Simulation summary

InGaAl2N4 [Cm], -1% biaxial strain in the (001) plane
functional: DFT-PBEsol
volume: 12 Å³ per atom

orthorhombic ordered GaP0.5As0.5 [Pmn21, no. 31], +1% isotropic strain within the (001) plane
functional: DFT-r2SCAN
volume: 22 Å³ per atom

trigonal BaMg2P2 [P-3m1, no. 164], -1.2% isotropic strain within the (10-10) plane
functional: DFT-PBE
volume: 25 Å³ per atom

tetragonal ordered GaP0.2As0.8 [I-4, no. 82], +0.75% isotropic strain within the (001) plane
functional: DFT-PBE
volume: 23 Å³ per atom

Zr5C2N3 [C2/m], +0.75% uniaxial strain along [100]
functional: DFT-PBEsol
volume: 12 Å³ per atom

SnSi3O8 [C2]
functional: DFT-PBE
volume: 16 Å³ per atom

delta-WN [P-6m2], -1.5% biaxial strain in the (11-20) plane
functional: SCAN
volume: 10 Å³ per atom
experiment: unstrained WN (P-6m2): volume = 10.23 Å³/atom (diffraction)

NiAs-type AuSn, -1.5% isotropic strain within the (11-20) plane
functional: DFT-PBEsol
volume: 22 Å³ per atom
experiment: unstrained AuSn (P63/mmc): volume = 22.35 Å³/atom (diffraction)

orthorhombic Ca2YInSe5 [Cmc21, no. 36]
functional: MACE-MPA-0 (machine-learned potential)
volume: 27 Å³ per atom

rhombohedral Li2TaNbO6 [R3, no. 146], ordering with R3 symmetry, 60% of pairs unlike
functional: MACE-MPA-0 (machine-learned potential)
volume: 12 Å³ per atom

tetragonal Mn2PdZn [P4/mmm, no. 123], -0.5% isotropic strain within the (001) plane
functional: DFT-PBE
volume: 15 Å³ per atom

orthorhombic FePtNi2 [Pmma, no. 51], uniaxial strain ε = -2.4% along [100]
functional: PET-OMat-S (machine-learned potential)
volume: 12 Å³ per atom

β-LaSc3B4O12, uniaxial strain ε = -3% along [1-100]
functional: PET-OMat-S (machine-learned potential)
volume: 11 Å³ per atom
experiment: unstrained LaSc3B4O12 (Cc): volume = 11.10 Å³/atom (diffraction)

monoclinic Sc3In2Al3N8 [Cm, no. 8], ordering with Cm symmetry, 50% of pairs unlike
functional: DFT-PBEsol
volume: 11 Å³ per atom

cubic Sr2ZrSnO6 [Fm-3m, no. 225]
functional: rigid-ion Morse (force field)
volume: 14 Å³ per atom

rhombohedral bismuth sulphide [R-3m, no. 166]
functional: PBE+D3(BJ)
volume: 25 Å³ per atom
experiment: Bi2S3 (Pnma): volume = 25.11 Å³/atom (diffraction)

rhombohedral TaTiC2 [R-3m, no. 166]
functional: PET-OMat-S (machine-learned potential)
volume: 11 Å³ per atom

tetragonal SrCo2ZrO6 [P4/mmm, no. 123], at 9 GPa
functional: DFT-PBEsol
volume: 10 Å³ per atom

L11 NiCu
functional: DFT-PBEsol
volume: 11 Å³ per atom

InGaAlSb3 [Cm]
functional: DFT (LDA)
volume: 30 Å³ per atom

wurtzite InAs [P63mc]
functional: SevenNet-0 (machine-learned potential)
volume: 30 Å³ per atom
experiment: InAs (F-43m): volume = 27.79 Å³/atom (diffraction)

cubic Pb3SiO [Pm-3m, no. 221]
functional: DFT-PBEsol
volume: 24 Å³ per atom

orthorhombic W6Ag [Fmmm, no. 69], -0.8% isotropic strain within the (100) plane
functional: DFT-PBEsol
volume: 16 Å³ per atom

CoFe [P-6m2]
functional: DFT-PBEsol
volume: 10 Å³ per atom
experiment: CoFe (Pm-3m): volume = 11.66 Å³/atom (diffraction)

trigonal CSi3 [P3m1, no. 156]
functional: DFT-r2SCAN
volume: 15 Å³ per atom

tetragonal ZrOS [P4/nmm], -3% uniaxial strain along [110]
functional: DFT-PBE
volume: 14 Å³ per atom
experiment: unstrained ZrOS (P213): volume = 15.40 Å³/atom (diffraction)

trigonal Al3PAs2 [P3m1, no. 156], +1% isotropic strain within the (11-20) plane
functional: PET-MAD-S 1.6 (machine-learned potential)
volume: 22 Å³ per atom

cubic tantalum(IV) carbide [F-43m, no. 216]
functional: DFT-PBE
volume: 14 Å³ per atom
experiment: TaC (Fm-3m): volume = 11.04 Å³/atom (diffraction)

tetragonal Pb2CaTa3O9 [P4/mmm, no. 123]
functional: PET-MAD-S 1.6 (machine-learned potential)
volume: 13 Å³ per atom

MgSnAs2 [R3m]
functional: DFT (LDA)
volume: 27 Å³ per atom

otavite (cadmium(II) carbonate)
functional: PET-OMat-S (machine-learned potential)
volume: 12 Å³ per atom
experiment: volume = 11.39 Å³/atom (diffraction)

rhombohedral ordered In1.5Al0.5O3 [R3, no. 146], +1.2% isotropic strain within the (0001) plane
functional: MACE-MPA-0 (machine-learned potential)
volume: 12 Å³ per atom